HSE predicts that MnI2O6 (P2_1) has a largest local moment of 4.25 μB, a Js of 0.00 T and an E(lowest non-FM order) − E(FM) of -3 meV per magnetic atom. In experiments on it, the ordered moment is 4.47 μB (for Mn, 1.6 K, neutron powder diffraction).

r2SCAN+U gives CaV3O8 (P21/m) (remark: the magnetic order is undecided) a largest local moment of 0.67 μB, a Js of 0.07 T and an E(lowest non-FM order) − E(FM) of 0.0 meV per magnetic atom.

r²SCAN gives manganese nitride (Mn3N) (P6_322) a largest local moment of 3.14 μB, a Js of 0.00 T, an absolute DOS spin polarization at EF of 0.00 % and an E(lowest non-FM order) − E(FM) of -102 meV per magnetic atom.

r2SCAN+U gives copper vanadium oxide (Cu7V6O19) (P-1) a largest local moment of 0.66 μB, a Js of 0.00 T and an E(lowest non-FM order) − E(FM) of -4 meV per magnetic atom.